[GGA-PBE] ordered PdTe₀.₅S₁.₅ in No. 4: atomic volume = 19 Å³/atom
[MACE-MPA-0 (machine-learned potential)] Pb₃ZrHfSnO₉ in No. 8: atomic volume = 15 Å³/atom
[GGA-PBE] K2Pd3Te4 in Fddd: atomic volume = 31 Å³/atom
[GGA-PBEsol] HfVSi₂Ge₂ in No. 22: atomic volume = 15 Å³/atom
[GGA-PBE] monoclinic strontium zinc tungstate: atomic volume = 13 Å³/atom [experiment: volume 12.52 Å³/atom (diffraction)]
[PET-OMat-S (machine-learned potential)] Be₂CdZnTe₂Se₂ in No. 8: atomic volume = 24 Å³/atom
[GGA-PBE] platinum in No. 225: atomic volume = 16 Å³/atom [experiment: volume 15.09 Å³/atom (diffraction)]
[GGA-PBEsol] IrCoAl2 in Fm-3m: atomic volume = 12 Å³/atom
[GGA-PBE] hafnium germanate in No. 119: atomic volume = 13 Å³/atom [experiment: HfGeO4 (I41/a): volume 10.34 Å³/atom (diffraction)]
[LDA] rock-salt PbTe in Fm-3m: atomic volume = 32 Å³/atom [experiment: volume 33.61 Å³/atom (298 K, diffraction)]
[r²SCAN] In₃GaSbP₃ in No. 160: atomic volume = 26 Å³/atom
[GGA-PBE] HfGeSi2O8 in Pmmm: atomic volume = 10 Å³/atom
[GGA-PBEsol] PtNiGeSi in No. 31: atomic volume = 14 Å³/atom
[EAM (force field)] FeCo₂Pt in No. 47: atomic volume = 12 Å³/atom
[SevenNet-0 (machine-learned potential)] LaY in P3m1: atomic volume = 35 Å³/atom
[PET-OMAD-S (machine-learned potential)] AuIn₂AgSn in No. 38: atomic volume = 22 Å³/atom
[PET-MAD-S 1.6 (machine-learned potential)] GaZn in Fmm2: atomic volume = 17 Å³/atom
[LDA] SnSb₂Te₄ in No. 166: atomic volume = 31 Å³/atom [experiment: volume 31.94 Å³/atom (diffraction)]
[GGA-PBE] TiCo₆Si₃Ge₃ in No. 156: atomic volume = 12 Å³/atom
[rev-vdW-DF2] GeSb2SeTe3 in R3m: atomic volume = 30 Å³/atom
[GGA-PBE] PbCd₂Zn₃Se₆ in No. 8: atomic volume = 27 Å³/atom
[PET-MAD-S 1.6+D3(BJ) (machine-learned potential)] BiSb₃Se₂Te₄ in No. 8: atomic volume = 31 Å³/atom
[PET-MAD-S 1.6 (machine-learned potential)] vacancy-ordered double perovskite potassium hexachlorotitanate: atomic volume = 26 Å³/atom [experiment: volume 26.08 Å³/atom (diffraction)]
[PET-MAD-S 1.6 (machine-learned potential)] TaV₂C₃ in No. 71: atomic volume = 10 Å³/atom